formula & symmetry & system & functional & remark & result & experiment \\
\hline
CaMgH$_{4}$(001) surface & No. 11 & film thickness 12.0 Å & PBE & - & computed energy gap 2.76 eV & - \\
Pb$_{2}$AlNbO$_{6}$ & No. 6 & V$_\text{Pb}^{0}$ center, vs. pure elements, 30 atoms/cell & r²SCAN & doubtful & formation enthalpy 4.27 eV & - \\
Ta$_{2}$Nb$_{2}$C$_{3}$(11-20) surface & No. 160 & film thickness 7.8 Å & r²SCAN & - & workfunction 3.83 eV & - \\
Ga4TeSe2S & Cm & - & r²SCAN+D3(BJ) & - & volume 25.3 Å^3/atom & - \\
Si$_{5}$C$_{7}$ & No. 1 & - & PBE & - & longitudinal sound velocity v$_{l}$ (polycrystalline) 10.91 km s⁻¹; isotropic aggregate V$_{S}$ 6.830 km s⁻¹; θ$_{D}$ from the mean sound velocity 1063 K & - \\
ZrTiSeS5 & Pm & sheet, 2 layers & PBE+D3(BJ) & - & computed energy gap 0.25 eV & - \\
InAl$_{2}$N$_{3}$ & No. 156 & V$_\text{N}^{0}$ center (site 1 of 6), 36-atom host supercell & vdW-DF-C09 & doubtful & M$_{tot}$ per cell 0.107 μ_B; maximum site-projected spin moment 0.020 μ_B & - \\
Sn$_{3}$S$_{2}$Se$_{4}$ & No. 146 & free-standing 2D crystal, 1 layer thick & PBE+D3(BJ) & doubtful & electron affinity (EA) 5.28 eV & - \\
TiTaCo$_{6}$ & No. 123 & - & WC & - & electronic density of states near the Fermi level (within about 0.4 eV) 1.169 states/eV per atom & - \\
TiCuAl$_{2}$(100) surface & No. 44 & film thickness 6.8 Å & PBE & - & average nearest-neighbour interatomic distance 2.620 Å; height difference between the highest and lowest nuclei in the film 5.369 Å; closest atom–atom distance 2.502 Å & - \\
FeCoNi & I4mm & - & EAM (force field) & - & Voigt–Reuss–Hill shear modulus 56.29 GPa; Young's modulus (Voigt–Reuss–Hill average) 150.6 GPa; elastic modulus C$_{11}$ 265.1 GPa; elastic modulus C$_{12}$ 59.92 GPa; elastic modulus C$_{13}$ 142.8 GPa; elastic modulus C$_{33}$ 174.3 GPa & FeCoNi (alloy, Fm-3m): Young's modulus = 174 GPa (isotropic average from single-crystal sound velocities); FeCoNi (Fm-3m): shear modulus = 60 GPa (polycrystal) \\
γ-brass Ir$_{2}$Zn$_{11}$ & - & Ru$_\text{Ir}$ center, 1/4 substitution & PBE & doubtful & electronic density of states near the Fermi level (within about 0.4 eV) 0.381 states/eV per atom & - \\